First-principles data

crystal & space group & system & experiment & functional & remark & result \\
\hline
Rb4Ta3NbO12 & Im-3m & on the lattice of K4Ta3NbO12 & - & HISS & - & calculated E$_g$^dir 4.080 eV \\
AsBMg$_3$O$_3$ & P6$_3$/mmc, hexagonal & - & - & GGA-PBEsol & without LO-TO splitting & ω$_{max}$(Γ) 1365 cm-1 \\
Ca$_2$CuGa & Fm-3m, cubic & - & - & GGA-PBEsol & - & formation energy from the elements -0.21 eV atom⁻¹ \\
SnTe$_4$Zn$_2$ & I-4, tetragonal & - & - & HSE & - & lowest optical-branch frequency at the BZ center (negative for an imaginary mode) 54.12 cm-1 \\
AgInSiSe4 & I-4 & - & - & GGA-PBEsol & - & lowest optical-branch frequency at the BZ center (negative for an imaginary mode) 47.24 cm-1 \\
B$_4$HfTa & P6/mmm, hexagonal & - & - & r²SCAN & - & atomic volume 9.5 Å^3/atom \\
CoKO$_2$ & P4/nmm, tetragonal & +2% (001) biaxial strain, out-of-plane dimension fixed & - & DFT-LDA & not the ground state & maximum site-projected spin moment 2.827 μ_B \\
As$_3$Ga$_2$In$_4$P$_3$ & P3m1, trigonal & under an applied pressure of 3 GPa & - & HSE & without LO-TO splitting & ω$_{max}$(Γ) 386 cm-1 \\
ClNa & P6$_3$/mmc, hexagonal & - & ClNa (halite, Fm-3m): density 2.16 g/cm³ (298 K) & r²SCAN & - & lattice constant a 4.721 Å; c 5.574 Å; mass density 1.804 g/cm3; mean NN distance 2.726 Å; mean bond length at the Na site for 5-fold coordination 2.750 Å \\
P$_2$W & Immm, orthorhombic & - & P2W (Cmc21): volume 14.64 Å³/atom (diffraction) & r²SCAN & - & atomic volume 15.0 Å^3/atom \\
Cd2Zn3Se3TeS & Cm & - & - & HSE & - & calculated E$_g$^dir 1.420 eV \\
O$_2$PbV & R-3m, rhombohedral & -1% uniaxial deformation along [11-20] & - & HSE & - & atomic volume 14.5 Å^3/atom \\
ordered Mg$_{0.5}$Cd$_{0.5}$S$_{0.5}$Se$_{0.5}$ & P3m1, trigonal & - & - & GW (G₀W₀@r²SCAN) & - & calculated energy gap 2.53 eV \\
AgCrNi$_2$ & P4/mmm, tetragonal & under an applied pressure of 2.5 GPa & - & GGA-PBEsol & without LO-TO splitting & ω$_{max}$(Γ) 312 cm-1 \\
Ca$_2$MgRh$_3$ & R-3m, rhombohedral & - & - & BEEF-vdW & - & atomic volume 19.3 Å^3/atom \\
ScInOSe2 & P4/nmm & - & - & MS1 & - & formation energy from the elements -1.70 eV atom⁻¹ \\